First-principles data

We ran PBEsol on cubic TaWMoAl (space group F-43m, cubic) and found that its mean atomic volume is 15.8 Å3/atom. Experiment gives unstrained NiAs (P63/mmc) a volume of 14.07 Å³/atom (diffraction). When nickeline (NiAs) (space group P6_3/mmc, hexagonal) (+0.75% uniaxial strain parallel to [0001]) is calculated with optB88-vdW, the mean atomic volume is 14.9 Å3/atom. Measurements on unstrained Mg2SiO4 (Fd-3m) find a volume of 9.36 Å³/atom (diffraction). We ran PBEsol on Mg2SiO4 (space group Fd-3m) (+0.8% uniaxial strain along [001]) and found that its mean atomic volume is 9.4 Å3/atom. As measured, TiRu (Pm-3m) has a volume of 14.47 Å³/atom (diffraction). When B2 TiRu (space group Pm-3m, cubic) is calculated with MACE-MPA-0 (machine-learned potential), the mean atomic volume is 14.6 Å3/atom. In the lab, unstrained GaP (F-43m) shows a volume of 20.24 Å³/atom (diffraction). We ran r²SCAN on zinc blende GaP (space group F-43m, cubic) ((001) biaxial strain, ε = +1%) and found that its mean atomic volume is 20.5 Å3/atom. In experiments on Re (P63/mmc), the volume is 14.71 Å³/atom (diffraction). We ran r²SCAN on hexagonal close-packed Re and found that its mean atomic volume is 14.7 Å3/atom. Experimentally, K2PdBr4 (P4/mmm) has a volume of 33.79 Å³/atom (diffraction). When tetragonal K2PdBr4 (space group P4/mmm, tetragonal) is calculated with r²SCAN, the mean atomic volume is 34.0 Å3/atom. When unstrained CaTe (Fm-3m) is measured, the volume is 31.93 Å³/atom (diffraction). We ran r²SCAN on rock-salt CaTe (space group Fm-3m) (-1% biaxial strain in the (001) plane) and found that its mean atomic volume is 32.0 Å3/atom. When tetragonal InAl2N3 (space group I-4m2, tetragonal) is calculated with PBEsol, the mean atomic volume is 12.0 Å3/atom. When hexagonal VMoN2 (space group P-6m2, hexagonal) is calculated with PET-OMAD-S (machine-learned potential), the mean atomic volume is 9.1 Å3/atom. When trigonal Ga2InP3 (space group P3m1, trigonal) is calculated with GFN1-xTB (tight binding), the mean atomic volume is 23.5 Å3/atom. Experiment gives Sn (Fd-3m) a volume of 34.19 Å³/atom (diffraction). We ran PBE+D3(BJ) on α-Sn (space group Fd-3m, cubic) and found that its mean atomic volume is 35.9 Å3/atom. When SrLa3 (space group Pm-3m) is calculated with LDA, the mean atomic volume is 35.3 Å3/atom. When WMoGe2Si2 (space group P4mm) is calculated with MACE-MPA-0 (machine-learned potential), the mean atomic volume is 14.4 Å3/atom. When rhombohedral ordered AlP0.5As0.5 (space group R-3m, rhombohedral) is calculated with r²SCAN+D4, the mean atomic volume is 16.9 Å3/atom. We ran GFN1-xTB (tight binding) on trigonal ordered Ga0.75Al0.25N (space group P3m1, trigonal) and found that its mean atomic volume is 12.8 Å3/atom.